| compound | symmetry | case | theory | remark | result | expt. |
|---|---|---|---|---|---|---|
| tetragonal Bi1 Lu2 N1 | P4/nmm, tetragonal | - | DFT-HSE06 | - | formation energy per atom -1.4 eV/atom | - |
| trigonal Al3 Bi1 In1 P3 | P3m1, trigonal | - | DFT-PBEsol | - | average volume per atom 24 Å^3/atom | - |
| InAlO3 | P63/mmc | - | PET-OMAD-S (machine-learned potential) | - | Voigt–Reuss–Hill shear modulus 90.60 GPa; modulus of elasticity (Hill average) 234.9 GPa; stiffness matrix element C11 296.8 GPa; stiffness matrix element C12 151.7 GPa; stiffness matrix element C13 129.5 GPa; stiffness matrix element C33 313.5 GPa | - |
| WCu | P-1 | - | DFT-PBEsol | - | average DOS within approximately ±0.4 eV of the Fermi level 0.631 states/eV per atom; orientationally averaged unscreened plasma frequency 5.121 eV; directionally averaged resistivity–mean free path product 9.912 10⁻¹⁶ Ω m² | - |
| Sr2NiAl2Ga | P-6m2 | - | OFR2 | - | average DOS within approximately ±0.2 eV of the Fermi level 0.729 states/eV per atom | - |
| Pb2SeTe | P4/nmm | - | DFT-PBEsol | - | theoretical lowest direct band-gap energy E_dir 0.284 eV | PbSe0.5Te0.5 (alloy, Fm-3m): band gap = 0.3 eV (300 K, optical gap) |
| orthorhombic Mo1 Nb4 Ta1 | Cmmm, orthorhombic | +1% uniaxial strain along [100] | DFT-PBEsol | - | lowest ω_opt(Γ) (< 0 if imaginary) 113.6 cm⁻¹ | - |
| monoclinic ordered Fe₂Ga₂Si₀.₅Ge₀.₅ | C2/m, monoclinic | - | optB86b-vdW | not the ground state; doubtful: it includes the strain energy of another functional's geometry | ΔE_mix vs. P-3m1 Fe₂Ga₂Ge and P-3m1 Fe₂Ga₂Si 12.94 meV/atom | - |
| trigonal C5 Si2 Ta2 V1 | P3m1, trigonal | - | OFR2 | - | theoretical Eg 0.0 eV | - |
| AsN2F5 | Immm | - | HSE06+D3(BJ) | - | theoretical lowest direct band-gap energy E_dir 7.169 eV; Voigt–Reuss–Hill shear modulus 5.77 GPa; modulus of elasticity (Hill average) 14.94 GPa; Poisson's ratio (Voigt–Reuss–Hill average) 0.295 | - |
| trigonal ordered In₀.₇₅Al₀.₂₅As | P3m1, trigonal | -0.75% biaxial strain in the (0001) plane | DFT (LDA) | - | strain energy per atom 1.267 meV/atom; direction-averaged in-plane stress σip (positive for tension) -1.022 GPa | - |
| tetragonal ordered Hg₀.₅Zn₀.₅GeBi₂ | I-4, tetragonal | - | DFT-HSE06 | - | formation energy per atom 0.1 eV/atom | - |
| orthorhombic ordered BeTe₀.₅Se₀.₅ | Cmmm, orthorhombic | - | r2SCAN+D3(BJ) | - | average volume per atom 20 Å^3/atom | - |
| rhombohedral Al3 Ni1 Ta2 | R-3m, rhombohedral | - | PET-OMat-S (machine-learned potential) | - | average volume per atom 15 Å^3/atom | - |
| trigonal N1 Sc6 Sn2 | P-3m1, trigonal | - | r2SCAN+rVV10 | - | average DOS within approximately ±0.2 eV of the Fermi level 1.196 states/eV per atom | - |
| orthorhombic Ag1 Co2 Nb1 Ni2 | Imm2, orthorhombic | - | MACE-MPA-0 (machine-learned potential) | - | Voigt–Reuss–Hill shear modulus 89.21 GPa; modulus of elasticity (Hill average) 233.3 GPa; maximum zone-centre vibrational frequency of the computational cell 316.0 cm⁻¹; ΔE_mix vs. F-43m NbAgCo₄ and F-43m NbAgNi₄ 12.94 meV/atom; Poisson's ratio (Voigt–Reuss–Hill average) 0.308; longitudinal wave velocity of the polycrystalline aggregate 5.853 km s⁻¹ | - |
| hexagonal N2 Te1 Zr2 | P6₃/mmc, hexagonal | at 5 GPa | DFT-PBEsol | - | lowest ω_opt(Γ) (< 0 if imaginary) 76.72 cm⁻¹ | - |
| orthorhombic Au2 Ta1 Ti3 | Amm2, orthorhombic | - | MS-PBEl | - | average volume per atom 17 Å^3/atom | - |
| In2GeS | R-3m | - | DFT-r2SCAN | without LO-TO splitting | highest phonon wavenumber at q = 0 (without LO–TO splitting) 175 cm⁻¹ | - |
| tetragonal Ac1 Na1 Pb2 S4 | I4/mmm, tetragonal | - | MACE-MPA-0 (machine-learned potential) | - | stiffness matrix element C44 16.19 GPa; Poisson's ratio (Voigt–Reuss–Hill average) 0.286; longitudinal wave velocity of the polycrystalline aggregate 3.676 km s⁻¹; transverse elastic wave velocity in the polycrystal 2.013 km s⁻¹; Debye temperature (elastic) 222.6 K | - |
| rhombohedral Ga5 In2 Sb7 | R3m, rhombohedral | - | PET-OMAD-S (machine-learned potential) | - | bulk modulus B0 45 GPa | - |
| In2SnS | I-42d | -1.5% biaxial strain in the (001) plane | DFT-HSE06 | - | average volume per atom 31 Å^3/atom | - |
| ZnSnP2 | P-4m2 | -0.8% biaxial strain in the (001) plane | DFT-PBEsol | without LO-TO splitting | highest phonon wavenumber at q = 0 (without LO–TO splitting) 334 cm⁻¹ | - |
| cubic BN | - | +1.2% uniaxial strain along [001] | PBEsol+D3 | - | theoretical Eg 4.2 eV | unstrained BN (cubic, F-43m): band gap = 6.0 eV (uncertainty 0.5 eV, X-ray emission spectra) |
| trigonal Li1 Se2 Y1 | P3m1, trigonal | - | DFT-PBEsol | - | formation energy per atom -1.7 eV/atom | - |
| hexagonal B1 Ni1 | P6₃/mmc, hexagonal | - | revTPSS | - | average DOS within approximately ±0.2 eV of the Fermi level 0.553 states/eV per atom; average Fermi velocity 3.929 10⁵ m/s | - |
| Ba2AsI | R-3m | - | DFT-HSE06 | - | theoretical Eg 1.9 eV | - |
| rhombohedral In4 N1 Sb3 | R3m, rhombohedral | - | DFT (LDA) | - | average volume per atom 29 Å^3/atom | - |
| trigonal ordered GaP₀.₇₅As₀.₂₅ | P3m1, trigonal | +1% biaxial strain in the (11-20) plane | PET-MAD-S 1.6 (machine-learned potential) | - | average volume per atom 21 Å^3/atom | - |
| monoclinic Bi2 S2 Te1 | C2/m, monoclinic | - | DFT-PBEsol | - | me* 0.17 m_0 | - |
| chalcopyrite MgSiAs₂ | I-42d, tetragonal | - | DFT-PBEsol | - | average volume per atom 23 Å^3/atom | - |
| orthorhombic Pb1 Si7 | Cmm2, orthorhombic | - | GFN1-xTB (tight binding) | - | average volume per atom 25 Å^3/atom | - |